Calculated properties

Compound  Space group  Case  Functional  Remark  Result  experimental value
WPt₃  I4/mmm  -0.75% (001) biaxial strain  PET-OMat-S (machine-learned potential)  -  lowest optical phonon frequency at Γ (imaginary shown as negative) 105.9 1/cm  -
Mg₃CdO₄  Pm3̄m  -1% (110) biaxial strain  rev-vdW-DF2  -  strain energy Es 2.222 meV atom⁻¹; mean biaxial stress (tension positive) -3.149 GPa  -
C15 LaIr₂  -  in the SrIr₂ lattice  GGA-PBE  doubtful  electronic DOS in a window of about ±0.2 eV centered on the Fermi energy 0.508 states/eV per atom  -
Pb2HfTiO6  P4/mmm  at 15 GPa  r²SCAN  -  calculated energy band gap 1.94 eV  -
NbMoRu₆  P6̄m2  -  DFT-LDA  -  electronic DOS in a window of about ±0.2 eV centered on the Fermi energy 1.235 states/eV per atom  -
InGaO3  Cm  -0.8% uniaxial strain along [001]  GGA-PBEsol  -  directionally averaged hole effective mass (harmonic mean) 1.866 mₑ; strain energy Es 0.323 meV atom⁻¹; tension-positive uniaxial stress -1.080 GPa  -
NaZn₄Sb₂  R3̄m  -  GGA-PBE  doubtful  electronic DOS in a window of about ±0.2 eV centered on the Fermi energy 0.309 states/eV per atom  -
AuLi₃  Pm3̄m  -  GGA-PBEsol  doubtful  average volume per atom 15.1 Å^3/atom  AuLi3 (Fm-3m): volume 15.64 Å³/atom (diffraction)
Ru4GeSi3  R3  +3.6% biaxial strain in the (11-20) plane, other dimensions held  GGA-PBEsol  -  lowest optical phonon frequency at Γ (imaginary shown as negative) 135.0 1/cm  -
Hf₂TaC₃  C2/m  C2/m site ordering, fraction of unlike pairs = 44%  DFT-LDA  doubtful: it includes the strain energy of another functional's geometry  relative energy vs. the C2/m ordering with 50% heteroatomic pairs -6.979 meV atom⁻¹  -
thortveitite-type Mn₂V₂O₇  -  uniaxial [100] strain of +3%, laterally clamped  r²SCAN  -  magnetic moment per atom 0.91 Bohr magnetons per atom  -
Heusler TiFe2Sn  Fm-3m  +2.25% shear strain between [001] and [110]  GGA-PBE  -  avg. NN distance rNN 2.582 Å; shortest bond length from Fe to its first coordination sphere 2.579 Å; longest Fe–neighbour distance in the first coordination sphere 2.648 Å  -
Mn2FePtNi12  Pmmm  +2% biaxial strain in the (010) plane  GGA-PBEsol  -  magnetic moment per atom 1.06 Bohr magnetons per atom  -
Pt₃GeSe₄  -  two-dimensional (2D) nanosheet  GGA-PBE  doubtful  ionization potential 5.47 eV  -
SrPbHf₂O₆  Fm3̄m  -  SevenNet-l3i5 (machine-learned potential)  -  lowest optical phonon frequency at Γ (imaginary shown as negative) -151.2 1/cm  -
ZrTe  P6̄m2  +1.5% (0001) biaxial strain  GGA-PBE  -  average volume per atom 24.5 Å^3/atom  unstrained ZrTe (P-6m2): volume 23.68 Å³/atom (diffraction)